DFT results

KTP-type RbTiO5P by vdW-DF-cx -> average volume per atom 14 Å^3/atom [experimental value: volume 13.91 Å³/atom (293 K, diffraction)]